{"formula": "rhombohedral NaCdI3", "sg": "R-3", "case": "-1% (0001) biaxial strain", "xc": "r²SCAN", "remark": "doubtful", "hole eff. mass (directional harmonic avg.) [m_e]": 0.973}
{"formula": "cubic CrMn2Ni", "sg": "Fm-3m", "xc": "PBEsol+DMFT", "max. long-lived d moment (PM state) [Bohr magnetons]": 3.274, "largest instantaneous d-shell magnetic moment [Bohr magnetons]": 3.503}
{"formula": "rhombohedral BeCd6Se7", "sg": "R3", "xc": "optPBE-vdW", "ΔH_f [eV atom⁻¹]": -0.63}
{"formula": "orthorhombic GeSc2S2Te2", "sg": "Imm2", "xc": "GGA-PBEsol", "ΔH_f [eV atom⁻¹]": -1.04}
{"formula": "cubic PbTiSe3", "sg": "Pm-3m", "xc": "DFT-LDA", "electronic DOS in a window of about ±0.2 eV centered on the Fermi energy [states/eV per atom]": 0.480}
{"formula": "monoclinic Cu2SiS3", "sg": "Cc", "xc": "GGA-PBEsol", "calculated E_g^dir [eV]": 1.197, "lab value": "band gap = 2.56 eV (powder)"}
{"formula": "rhombohedral InGaZnO4", "sg": "R3m", "case": "+4.5% shear, axes [11-20] and [1-100]", "xc": "vdW-DF-C09", "electron band mass [m_e]": 0.19, "lab value": "unstrained InGaZnO4 (amorphous): electron mass = 0.34 m_e"}
{"formula": "monoclinic Pt7Ag4", "sg": "C2/m", "xc": "GGA-PBEsol", "electronic DOS in a window of about ±0.4 eV centered on the Fermi energy [states/eV per atom]": 0.771}
{"formula": "orthorhombic Ge3SeTe2", "sg": "Pmmn", "xc": "BEEF-vdW", "ΔH_f [eV atom⁻¹]": -0.11}
{"formula": "tetragonal BaPtZnGa2", "sg": "I-4m2", "xc": "r²SCAN", "cell length a [Å]": 4.550, "cell parameter along the c axis [Å]": 10.56, "mass per unit volume [g/cm3]": 8.162, "mean nearest-neighbour (NN) spacing [Å]": 2.747}
{"formula": "rhombohedral HfV2NiSi2", "sg": "R-3m", "xc": "SevenNet-l3i5 (machine-learned potential)", "remark": "doubtful: it relaxed to a cell whose proportions differ from the given one's by over 8%", "ΔH_f [eV atom⁻¹]": -0.11}
{"formula": "post-perovskite MgGeO3", "sg": "Cmcm", "case": "+1% biaxial strain in the (001) plane", "xc": "LAK", "electron band mass [m_e]": 0.30}
{"formula": "hexagonal Ni3In2Bi", "sg": "P6/mmm", "case": "P6/mmm site ordering, fraction of unlike pairs = 33%", "xc": "HSE", "remark": "doubtful: it includes the strain energy of another functional's geometry", "ΔH_f [eV atom⁻¹]": -0.16}
{"formula": "orthorhombic FeCo2B", "sg": "Pnma", "case": "-0.5% (100) biaxial strain", "xc": "GGA-PBEsol", "cell length a [Å]": 5.236, "unit-cell parameter b [Å]": 6.453, "cell parameter along the c axis [Å]": 4.326, "mass per unit volume [g/cm3]": 8.386, "mean nearest-neighbour (NN) spacing [Å]": 2.037, "shortest bond length from Co to its first coordination sphere [Å]": 2.019}
{"formula": "orthorhombic ZrSi3C4", "sg": "Amm2", "xc": "GFN1-xTB (tight binding)", "Hill shear modulus [GPa]": 69.46, "aggregate Young's modulus Y (VRH) [GPa]": 183.8, "Poisson's ratio ν_H in the Hill approximation": 0.323, "longitudinal sound velocity v_l (polycrystalline) [km/s]": 8.451, "shear sound speed (polycrystalline) [km/s]": 4.319}
{"formula": "ScZrBi", "sg": "P4/nmm", "xc": "HSE", "volume [Å³ per atom]": 24.2}